Within PET-MAD-S 1.6+D3(BJ) (machine-learned potential), AlGaN2 (space group P3m1) (P3m1 site ordering, fraction of unlike pairs = 25%) is found to have a mean atomic volume of 11 Å³/atom.
Within BEEF-vdW, Ta2MoOs (space group Fm-3m) is found to have an average DOS within approximately ±0.2 eV of the Fermi level of 0.263 states/eV per atom and an average vF of 5.017 10⁵ m/s.
Within MACE-MPA-0 (machine-learned potential), Sr2ScBiSn2O9 (space group Cmmm) is found to have a wavenumber of the lowest-lying optical phonon at the Brillouin zone centre (negative if imaginary) of -189.8 1/cm.
Within GGA-PBEsol, BeCu4S5 (space group R3m) (biaxial ε∥ = +0.5%, (11-20) plane) is found to have an average DOS within approximately ±0.2 eV of the Fermi level of 0.626 states/eV per atom, an elastic strain energy of 0.281 meV per atom and a ⟨σ∥⟩ (tension positive) of 0.661 GPa.
Within BLYP, Mn3Co4Ga (space group P4/mmm) (remark: doubtful: it includes the strain energy of another functional's geometry) is found to have a formation enthalpy of 0.0 eV atom⁻¹.
Within GGA-PBEsol, MnFe3Co3Pt (space group Pmm2) (under biaxial strain of +2.4% in the (010) plane, other dimensions fixed) is found to have an average DOS within approximately ±0.2 eV of the Fermi level of 0.880 states/eV per atom, a spin polarization around the Fermi energy of -18.28 %, a maximum site-projected spin moment of 2.814 Bohr magnetons, an elastic strain energy of 18.80 meV per atom and a ⟨σ∥⟩ (tension positive) of 10.23 GPa.
Within PBEsol+SOC, AlB2-type CrB2 (biaxial ε∥ = -1.5%, (0001) plane) is found to have an average DOS within approximately ±0.2 eV of the Fermi level of 0.732 states/eV per atom, a maximum site-projected spin moment of 0.747 Bohr magnetons and a largest orbital moment magnitude on any atom of 0.007 Bohr magnetons. Experiment gives unstrained CrB2 (hexagonal C32 (AlB2-type), P6/mmm) an ordered moment of 0.5 μB (single crystal, for Cr, neutron scattering).
Within r²SCAN+rVV10, Hf4MoS8Te2 (space group P3m1) (remark: without LO-TO splitting) is found to have an ω_max(Γ) of 337 1/cm.
Cs2RbFeF6 (space group I4/m) was studied in GGA-PBEsol, where its formation enthalpy equals -2.6 eV atom⁻¹.
In2GaBN4 (space group I-42m) was studied in HSE06, where its mean atomic volume equals 11 Å³/atom.
Ni8Si (space group I4/mmm) was studied in GGA-PBEsol (remark: without LO-TO splitting), where its ω_max(Γ) equals 319 1/cm.
Ba5Mg (space group P4/mmm) was studied in r²SCAN+SOC, where its average DOS within approximately ±0.2 eV of the Fermi level equals 1.562 states/eV per atom and its ΔE relative to C2/m equals -10.91 meV per atom.
FeAg2 (space group Pnma) was studied in GGA-PBEsol, where its theoretical bandgap energy equals 0.0 eV.
Cs2BaSrTe2F2 (space group P4mm) (under 4.5 GPa pressure) was studied in evGW0@PBEsol, where its theoretical bandgap energy equals 2.4 eV.
Within HSE06, Ca2Ni2O5 (space group P4/mmm) (biaxial ε∥ = +1.2%, (110) plane) (remark: doubtful) is found to have a theoretical lowest direct band-gap energy E_dir of 0.894 eV.
C6N6O3 (space group P21) was studied in r²SCAN+D4, where its electron effective mass equals 2.64 m_0.
antiperovskite Sc3InN (space group Pm-3m) was studied in rev-vdW-DF2, where its bulk elastic modulus equals 109 GPa.
WHfS2Te2 (space group P-3m1) was studied in rev-vdW-DF2, where its average DOS within approximately ±0.4 eV of the Fermi level equals 0.463 states/eV per atom.
Zr4PtIn2Ga (space group I4mm) was studied in GAM (remark: doubtful: it includes the strain energy of another functional's geometry), where its formation enthalpy equals -0.5 eV atom⁻¹.
SrCoNi4 (space group P-6m2) (with the lattice vectors of SrPtNi4) was studied in OFR2, where its net magnetization equals 0.6 μB/atom.
PdPtSi (space group P4/nmm) was studied in SCAN (remark: doubtful: it includes the strain energy of another functional's geometry), where its formation enthalpy equals -0.8 eV atom⁻¹.
ZnGaAlS4 (space group I-4) (under 2 GPa pressure) was studied in HSE06@PBE, where its theoretical bandgap energy equals 4.1 eV.
Within MACE-MPA-0 (machine-learned potential), LiHfRhSn (space group F-43m) is found to have a wavenumber of the lowest-lying optical phonon at the Brillouin zone centre (negative if imaginary) of 154.8 1/cm.
FePdS2 (space group P-6m2) (-2% uniaxial strain along [0001]) was studied in r²SCAN (remark: doubtful), where its mean atomic volume equals 16 Å³/atom.
Rb2RuF6 (space group P-3m1) was studied in CHGNet 0.3.0 (machine-learned potential), where its shear modulus (VRH average) equals 10.68 GPa, its E_VRH equals 27.93 GPa, its c11 equals 39.21 GPa, its c12 equals 17.36 GPa, its c13 equals 17.38 GPa and its c33 equals 34.82 GPa.
TiS3 (space group P21/m) was studied in MACE-MPA-0+D3(BJ) (machine-learned potential) (remark: doubtful), where its mean atomic volume equals 17 Å³/atom. In the lab, it shows a volume of 18.12 Å³/atom (293 K, diffraction).
Within optB88-vdW, θ-TaN is found to have an average DOS within approximately ±0.2 eV of the Fermi level of 0.033 states/eV per atom.
Within r²SCAN, Na4Co3IrTe8 (space group R-3m) is found to have a crystal density of 5.410 g/cm³, an average nearest-neighbor distance ⟨dNN⟩ of 2.693 Å, a lattice constant a of 7.826 Å, a lattice constant c of 25.72 Å and an avg. NN distance at the Na site (2 neighbors) of 2.982 Å.
CsWSO6 (space group P312) was studied in GGA-PBEsol, where its mean atomic volume equals 16 Å³/atom.
Within optB88-vdW, C6Cl2N2S4 (space group P21/c) (under 6 GPa pressure) is found to have a theoretical bandgap energy of 0.4 eV.
Within LDA, Ru3Pt2Ni (space group C2/m) is found to have an average DOS within approximately ±0.2 eV of the Fermi level of 1.188 states/eV per atom.
Nb2TiN3 (space group Immm) (biaxial ε∥ = +3%, (100) plane) was studied in r²SCAN, where its maximum first-shell Nb–neighbour separation r_max equals 2.248 Å and its εzz (z normal to the (100) plane) equals -2.224 %.